Calculated properties

Within PBEsol, L12 Fe$_{3}$Ni (-0.5% axial strain in the [001] direction) is found to have a ρ$_{calc}$ of 8.927 g/cm^3, a mean nearest-neighbor separation of 2.457 Å, a min. Ni–1NN distance of 2.457 Å, a longest Ni bond length in the first coordination shell of 2.465 Å and a strain averaged over the two transverse directions of 0.193 %.

When Sb (P63/mmc) is measured, a = 3.33, c = 5.23 Å (diffraction). When Sb (alpha (grey), rhombohedral, R-3m) is measured, the density is 6.68 g/cm³ (298 K). Within PBEsol, Sb (P63/mmc) is found to have a ρ$_{calc}$ of 7.735 g/cm^3, a mean nearest-neighbor separation of 3.273 Å, a cell parameter a of 3.393 Å, a c-axis lattice parameter of 5.243 Å and a minimum nearest-neighbour distance for Sb of 3.273 Å.

In experiments on CeVO3 (Pm-3m), a = 3.9 Å (diffraction). In experiments on CeVO3 (perovskite, Pnma), the density is 6.69 g/cm³ (from unit-cell volume). Within PBEsol, CeVO$_{3}$ (Pm$\bar{3}$m) is found to have a ρ$_{calc}$ of 7.170 g/cm^3, a mean nearest-neighbor separation of 2.064 Å, a cell parameter a of 3.811 Å and a Ce-site bond length averaged over the 12 nearest neighbours of 2.695 Å.

In the lab, LiGaSe2 (Pna21) shows a density of 4.24 g/cm³ (single crystal, calculated from X-ray cell) and a = 6.832, b = 8.237, c = 6.535 Å (diffraction, on the paper's own axes). Within r2SCAN, LiGaSe$_{2}$ (Pna2$_{1}$) is found to have a ρ$_{calc}$ of 4.160 g/cm^3, a mean nearest-neighbor separation of 2.438 Å, a cell parameter a of 6.873 Å, a unit cell dimension b of 8.278 Å, a c-axis lattice parameter of 6.584 Å and a Ga-site bond length averaged over the 4 nearest neighbours of 2.414 Å.

Measurements on ReO3 (Pm-3m) find a density of 7.4 g/cm³ and a = 3.734 Å (simple cubic). cubic ReO$_{3}$ (initial structure: Im-3) was studied in PBEsol, where its ρ$_{calc}$ equals 7.416 g/cm^3, its mean nearest-neighbor separation equals 1.872 Å, its cell parameter a equals 3.743 Å and its minimum nearest-neighbour distance for Re equals 1.872 Å.

Within PBE, In$_{4}$BAl$_{3}$N$_{8}$ (Cm) is found to have a ρ$_{calc}$ of 5.441 g/cm^3, a mean nearest-neighbor separation of 1.892 Å, a cell parameter a of 22.14 Å, a unit cell dimension b of 3.312 Å, a c-axis lattice parameter of 5.700 Å and an angle between the a and c axes of the conventional cell of 104.5 deg.

Within PBEsol, HgSiCS (P3m1) is found to have a ρ$_{calc}$ of 7.227 g/cm^3, a mean nearest-neighbor separation of 2.070 Å, a cell parameter a of 3.329 Å, a c-axis lattice parameter of 6.530 Å and a Hg-site bond distance averaged over the first neighbor shell of 2.177 Å.

SnC$_{7}$ (Cm) was studied in PBEsol, where its ρ$_{calc}$ equals 4.083 g/cm^3, its mean nearest-neighbor separation equals 1.531 Å, its cell parameter a equals 9.244 Å, its unit cell dimension b equals 2.529 Å, its c-axis lattice parameter equals 7.589 Å and its angle between the a and c axes of the conventional cell equals 111.6 deg.

Experimentally, CaTiO3 (orthorhombic perovskite, Pnma) has a density of 4.03 g/cm³ (from X-ray cell). CaTiO3 (Imma) was studied in r2SCAN, where its ρ$_{calc}$ equals 4.009 g/cm^3, its mean nearest-neighbor separation equals 2.030 Å, its cell parameter a equals 5.431 Å, its unit cell dimension b equals 7.617 Å, its c-axis lattice parameter equals 5.445 Å and its Ca-site bond length averaged over the 12 nearest neighbours equals 2.724 Å.

Within PBEsol, ordered AlAs$_{0.5}$Sb$_{0.5}$ (Pmn2$_{1}$) is found to have a ρ$_{calc}$ of 4.010 g/cm^3, a cell parameter a of 4.192 Å, a c-axis lattice parameter of 5.896 Å and an Al-site bond length averaged over the 4 nearest neighbours of 2.567 Å.

SrPd2AsBi (I4mm) was studied in r2SCAN, where its ρ$_{calc}$ equals 8.425 g/cm^3, its mean nearest-neighbor separation equals 2.745 Å, its cell parameter a equals 4.570 Å, its c-axis lattice parameter equals 11.03 Å and its Bi-site bond length averaged over the 5 nearest neighbours equals 2.791 Å.

When ScPb2TaO6 (Fm-3m) is measured, a = 8.136 Å (powder X-ray diffraction). cubic double perovskite ScPb$_{2}$TaO$_{6}$ was studied in r2SCAN, where its ρ$_{calc}$ equals 9.048 g/cm^3, its mean nearest-neighbor separation equals 2.174 Å, its cell parameter a equals 8.146 Å and its minimum nearest-neighbour distance for Pb equals 2.880 Å.

In the lab, Rh (Fm-3m) shows a density of 12.41 g/cm³ (ccp, 293 K) and a = 3.803 Å (fcc). Within PBE, Rh is found to have a ρ$_{calc}$ of 12.08 g/cm^3, a mean nearest-neighbor separation of 2.714 Å, a cell parameter a of 3.839 Å and a Rh-site bond length averaged over the 12 nearest neighbours of 2.714 Å.

Experimentally, RuSc (Pm-3m) has a density of 7.4 g/cm³ (B2) and a = 3.203 Å (CsCl type). B2 RuSc (Pm-3m) was studied in PBEsol, where its ρ$_{calc}$ equals 7.615 g/cm^3, its mean nearest-neighbor separation equals 2.745 Å, its cell parameter a equals 3.170 Å and its Sc-site bond length averaged over the 8 nearest neighbours equals 2.745 Å.

Within PBE, Ba$_{2}$SnPbO$_{6}$ (P4/mmm) is found to have a ρ$_{calc}$ of 7.459 g/cm^3, a mean nearest-neighbor separation of 2.278 Å, a cell parameter a of 4.262 Å, a c-axis lattice parameter of 8.537 Å and a Sn-site bond length averaged over the 6 nearest neighbours of 2.106 Å.

Within PBEsol, In3AlP4 (I-42m) is found to have a ρ$_{calc}$ of 4.293 g/cm^3, a mean nearest-neighbor separation of 2.440 Å, a cell parameter a of 5.767 Å and a c-axis lattice parameter of 23.04 Å.

Within PBE, CoNi$_{3}$GeSi$_{3}$ (Pm) is found to have a ρ$_{calc}$ of 6.526 g/cm^3, a mean nearest-neighbor separation of 2.297 Å, a cell parameter a of 5.296 Å, a unit cell dimension b of 3.256 Å, a c-axis lattice parameter of 5.783 Å and an angle between the a and c axes of the conventional cell of 90.11 deg.

Experiment gives Ni2MnGa (Fm-3m) a density of 8.13 g/cm³ (single crystal) and a = 5.825 Å (cubic L2_1 Heusler austenite, powder, neutron diffraction). Within PBEsol, austenitic Ni$_{2}$MnGa is found to have a ρ$_{calc}$ of 8.623 g/cm^3, a mean nearest-neighbor separation of 2.474 Å, a cell parameter a of 5.713 Å and a Ni-site bond length averaged over the 8 nearest neighbours of 2.474 Å.

ordered PbSi$_{1.5}$Ge$_{2.5}$ (R3m) was studied in PBE, where its ρ$_{calc}$ equals 5.478 g/cm^3, its mean nearest-neighbor separation equals 2.514 Å, its cell parameter a equals 4.163 Å, its c-axis lattice parameter equals 52.20 Å and its Pb-site bond length averaged over the 4 nearest neighbours equals 2.699 Å.

InGaN2 (R3m) was studied in PBEsol, where its ρ$_{calc}$ equals 6.582 g/cm^3, its mean nearest-neighbor separation equals 1.992 Å, its cell parameter a equals 3.351 Å, its c-axis lattice parameter equals 16.55 Å and its N-site bond length averaged over the 4 nearest neighbours equals 2.060 Å.

In experiments on unstrained GaAs (F-43m), the density is 5.32 g/cm³ (semi-insulating). Within PBEsol, GaAs (biaxially strained by +1.5% in the (001) plane) is found to have a ρ$_{calc}$ of 5.212 g/cm^3, a mean nearest-neighbor separation of 2.465 Å, a min. As–1NN distance of 2.465 Å, a longest As bond length in the first coordination shell of 2.465 Å and an ε$_{⊥}$ (normal to the (001) plane) of -1.360 %.

Within PBEsol, Re$_{3}$N$_{2}$S$_{3}$ (P$\bar{6}$2m) is found to have a ρ$_{calc}$ of 11.38 g/cm^3, a mean nearest-neighbor separation of 2.238 Å, a cell parameter a of 6.565 Å, a c-axis lattice parameter of 2.669 Å and a N-site bond length averaged over the 14 nearest neighbours of 2.632 Å.

Within PBEsol, Cu$_{4}$InBi (P$\bar{6}$m2) is found to have a ρ$_{calc}$ of 9.856 g/cm^3, a mean nearest-neighbor separation of 2.560 Å, a cell parameter a of 4.503 Å, a c-axis lattice parameter of 5.545 Å and a Cu-site bond distance averaged over the first neighbor shell of 2.793 Å.

Within PBE, VNb2N3 (P-62m) is found to have a ρ$_{calc}$ of 7.673 g/cm^3, a mean nearest-neighbor separation of 2.140 Å, a cell parameter a of 5.063 Å, a c-axis lattice parameter of 5.434 Å and a V-site bond length averaged over the 6 nearest neighbours of 2.125 Å.